Simulation summary

r2SCAN gives rhombohedral NaBiO<sub>2</sub> (sodium bismuth oxide) (R-3m, rhombohedral) (remark: doubtful: it includes the strain energy of another functional's geometry) a relative energy E<sub>rel</sub> (reference: P4mm structure) of 153.5 meV atom⁻¹.
r2SCAN predicts that SnZnO2 (R-3m) (at 12 GPa) has a calculated band gap E<sub>g</sub> of 0.00 eV.
PET-OMAD-S (machine-learned potential) gives monoclinic ordered Ga<sub>0.875</sub>Al<sub>0.125</sub>As (Cm, monoclinic) ((100) biaxial strain, ε = -2%) a V/N of 22.1 Å3/atom.
PBEsol gives hexagonal BrSbSn<sub>2</sub> (P-6m2, hexagonal) an elastic stiffness constant C<sub>44</sub> of 21.01 GPa, an isotropic Poisson ratio (VRH) of 0.324, a longitudinal acoustic velocity (polycrystalline average) of 3.151 km/s, a transverse sound velocity v<sub>t</sub> of the polycrystalline aggregate of 1.609 km/s and a Debye temperature derived from elastic moduli of 171.2 K.
PBE gives trigonal InVC<sub>2</sub> (indium vanadium carbide) (P3m1, trigonal) (uniaxial [0001] strain of +2%, laterally clamped) (remark: doubtful) an electronic density of states near the Fermi level (within about 0.2 eV) of 0.358 states/eV per atom.
PBE predicts that trigonal Ge<sub>2</sub>PbSe<sub>3</sub> (P-3m1, trigonal) has a B<sub>0</sub> of 52 GPa.
LDA gives tetragonal ordered Sn<sub>0.125</sub>Si<sub>0.875</sub> (I-42m, tetragonal) a calculated band gap E<sub>g</sub> of 0.35 eV.
HSE06+D3(BJ) predicts that orthorhombic ordered Rb<sub>0.5</sub>K<sub>0.5</sub>AlBr<sub>4</sub> (Cmmm, orthorhombic) has a calculated band gap E<sub>g</sub> of 3.38 eV.
PBE gives SbNi2AlO6 (R3) (-1% biaxial strain in the (0001) plane) a calculated smallest valence-to-conduction band gap at the same k-point of 0.942 eV.
Experimentally, unstrained ZnSe (F-43m) has a band gap of 2.8 eV (0 K). B3PW91 predicts that ZnSe (zinc selenide) ([111] axis strained uniaxially by +2%) has a calculated band gap E<sub>g</sub> of 2.43 eV.
PBE gives ZrMoCo4 (F-43m) an electronic density of states near the Fermi level (within about 0.2 eV) of 1.651 states/eV per atom.
As measured, unstrained BMgNaO3 (C2/c) has a volume of 10.02 Å³/atom (295 K, diffraction). PBEsol gives monoclinic BMgNaO<sub>3</sub> (C2/c, monoclinic) ([100] axis strained uniaxially by +0.5%) a V/N of 10.1 Å3/atom.